Simulation summary

compound  symmetry  system  lab value  theory  remark  result
GeSeS  No. 24  -  -  G0W0 with the Bethe-Salpeter equation (from r2SCAN)  estimated for the indirect exciton, with the direct one at 3.20 eV  computed optical gap by G0W0 and the Bethe-Salpeter equation 3.05 eV
C$_{2}$H$_{4}$O$_{2}$SeS  No. 7  -  -  r2SCAN+D4  -  bulk modulus 14 GPa
FeGe  C2/m  -  FeGe (cubic B20, P213): saturation moment per atom 0.5 μB  r²SCAN  -  magnetic moment 1.14 μB per atom
MgV$_{3}$O$_{8}$  No. 1  -  -  r²SCAN  -  formation energy -2.61 eV per atom
CuAl2-type Ta$_{2}$Ni  No. 140  (112) facet, no spin  -  r²SCAN  -  work function 4.30 eV
Ca$_{3}$Pd$_{6}$Bi$_{5}$  No. 71  (001) facet  -  r²SCAN  -  work function 3.69 eV
LiZn$_{2}$GaSe$_{4}$  No. 121  -  -  r²SCAN  -  shear modulus 25 GPa; Young's modulus 65 GPa
La$_{3}$Ni$_{2}$Sn$_{3}$  No. 63  -  -  r²SCAN  -  density 7.34 g/cm³; energy above competing phases 19 meV/atom; cohesive energy 4.56 eV/atom; states at Fermi level 0.42 per eV per atom
Cu$_{2}$NiO$_{3}$  No. 59  double counting: fixed, bands: r2scan, kelvin: 600  -  r2SCAN+DMFT at 600 K with a fixed double counting, paramagnetic  -  paramagnet's largest lasting local moment along one axis by DMFT 1.80 μB; largest instantaneous local moment along one axis by DMFT 1.85 μB
Ce$_{2}$Cu$_{2}$Hg  No. 65  -  -  HSE06  -  density 8.60 g/cm³; energy above competing phases 23 meV/atom
half-Heusler MnPtSn  No. 216  -  -  r²SCAN  -  density 10.25 g/cm³; energy above competing phases -17 meV/atom; cohesive energy 4.61 eV/atom; states at Fermi level 0.56 per eV per atom
SiSeS  No. 14  -  -  r²SCAN  -  volume 26.8 Å³ per atom
alpha-copper(II) orthovanadate  -  -  -  r2SCAN+U  -  formation energy -1.64 eV per atom
Li$_{2}$AgF$_{4}$  No. 15  -  -  r²SCAN  -  magnetic moment 0.00 μB per atom
defect chalcopyrite cadmium gallium selenide  No. 82  -  band gap 2.43 eV (defect chalcopyrite, 298 K)  HSE06  -  computed band gap 2.40 eV
triiron phosphide (Fe$_{3}$P)  No. 82  compare: elements  formation enthalpy -0.425 eV/atom (298 K)  PBEsol  -  volume in PBEsol 10.67 Å³ per atom; formation energy in PBEsol -0.412 eV per atom; largest moment on an atom in PBEsol 2.05 μB
CrO(PO$_{4}$)  No. 62  -  -  r2SCAN+U+rVV10  -  volume 11.5 Å³ per atom
tetragonal Ruddlesden–Popper Ca$_{3}$Mn$_{2}$O$_{7}$  -  -  -  r²SCAN  -  shear modulus 104 GPa; Young's modulus 261 GPa
Mn$_{3}$FeAl$_{4}$  No. 123  -  -  r²SCAN  -  largest atomic moment 3.15 μB; magnetisation 0.06 T; size of the spin polarisation at Fermi level 18 %; lead of parallel spins over the best other order -40 meV per magnetic atom
SrAg$_{2}$Ge$_{2}$  No. 139  -  -  r²SCAN  -  density 6.94 g/cm³; energy above competing phases -4 meV/atom; cohesive energy 3.42 eV/atom; states at Fermi level 0.29 per eV per atom
YNi$_{4}$Cu$_{8}$  No. 139  -  -  r²SCAN  -  density 8.54 g/cm³; energy above competing phases 35 meV/atom; cohesive energy 4.24 eV/atom; states at Fermi level 0.48 per eV per atom
Mg4Te3Se  P-4m2  -  -  r2SCAN+rVV10  -  computed band gap 2.76 eV
double perovskite Ba$_{2}$MgTeO$_{6}$  -  -  -  r²SCAN  -  formation energy -2.52 eV per atom
hexagonal LiZnSb  P63mc  (0001) surface  -  r²SCAN  -  surface energy 0.42 J/m²